Compound & Space group & Case & observed & Theory & Average volume per atom [Å3/atom] \\
\hline
1T-RhTe2 & - & - & RhTe2 (Pa-3): volume = 22.27 Å³/atom (diffraction) & DFT-PBE & 24.7 \\
tetradymite-type Sb2SeTe2 & R-3m & +3% biaxial strain in the (0001) plane & unstrained Sb2SeTe2 (R-3m): volume = 30.32 Å³/atom (302 K, diffraction) & r2SCAN+rVV10 & 31.8 \\
Si2CGe & I-42d, no. 122 & +1.5% biaxial strain in the (100) plane & - & DFT-PBEsol & 15.2 \\
Al2PAs & R3m, no. 160 & at 3 GPa & - & GFN1-xTB (tight binding) & 20.6 \\
RbKMg2F6 & Fm-3m & - & - & SevenNet-l3i5 (machine-learned potential) & 13.7 \\
GeGa2Te4 & R-3m, no. 166 & +1.6% biaxial strain in the (0001) plane & - & rev-vdW-DF2 & 27.4 \\
vacancy-ordered double perovskite Cs2TeCl6 & Fm-3m, no. 225 & - & volume = 31.69 Å³/atom (diffraction) & DFT (r2SCAN) & 32.6 \\
MnP-type PdSi & Pnma, no. 62 & - & volume = 14.51 Å³/atom (diffraction) & DFT-PBE & 15.1 \\
trigonal Te & P3121, no. 152 & at 6 GPa & Te (P3121) at ambient pressure: volume = 34.00 Å³/atom (diffraction) & vdW-DF-C09 & 28.6 \\
Ge2COS & Cc & +1.5% biaxial strain in the (001) plane & - & DFT-PBE & 18.7 \\
wurtzite CuCl & P63mc, no. 186 & +3% biaxial strain in the (0001) plane & unstrained CuCl (P63mc): volume = 21.25 Å³/atom (diffraction) & DFT-PBE & 20.7 \\
SiGe & C2/c, no. 15 & at 2 GPa & - & DFT-PBE & 21.6 \\
In3AlN4 & Pc, no. 7 & - & - & GFN1-xTB (tight binding) & 16.0 \\
VNbO4 & Cmmm & -1.2% uniaxial strain along [100] & - & MACE-MPA-0 (machine-learned potential) & 11.5 \\
Ti2SO & Imm2 & - & - & DFT-PBEsol & 12.1 \\
TiCrAlC & P3m1 & P3m1 order with 33% unlike pairs & - & DFT-PBEsol & 12.1 \\
La3Ga & Pm-3m, no. 221 & - & - & PET-OMat-S (machine-learned potential) & 30.1 \\
Ca4GeN4 & P21/c & +1.5% biaxial strain in the (010) plane & - & PET-OMat-S (machine-learned potential) & 16.1 \\
CdZnS2 & P3m1, no. 156 & - & - & DFT-PBEsol & 22.2 \\
Ag5CuGe2 & Pm, no. 6 & - & - & PET-MAD-S 1.6 (machine-learned potential) & 16.6 \\
half-Heusler LaPtBi & - & - & - & DFT-PBE & 28.2 \\
Hf2WMoN4 & C2/m, no. 12 & at 3 GPa & - & DFT-PBEsol & 10.6 \\
NaMgVO4 & Cmcm, no. 63 & - & - & DFT-PBE & 12.4 \\
ZnTaO3 & Pm-3m, no. 221 & - & - & DFT-PBE & 12.7 \\
V2W3C2N3 & Pm, no. 6 & - & - & CHGNet 0.3.0 (machine-learned potential) & 9.8 \\
MgZnZr4O10 & Amm2, no. 38 & - & - & DFT-PBE & 13.8 \\
Pb2SnTiS6 & Amm2, no. 38 & - & - & DFT-PBEsol & 27.1 \\
LiNbO3-type LiTaO3 & - & - & volume = 10.57 Å³/atom (293 K, diffraction) & DFT-PBE & 10.8 \\
CoPtPdNi & Pm & +0.5% biaxial strain in the (001) plane & - & DFT-PBEsol & 12.8 \\
Ta2Nb4AsP5 & Cm, no. 8 & -0.5% uniaxial strain along [001] & - & PET-MAD-S 1.6 (machine-learned potential) & 16.1 \\
tiemannite (HgSe) & - & +4.5% biaxial strain in the (001) plane & unstrained HgSe (F-43m): volume = 27.98 Å³/atom (diffraction) & DFT-PBEsol & 29.3 \\
Pb3SnTe4 & P4/mmm, no. 123 & - & - & DFT (r2SCAN) & 34.3 \\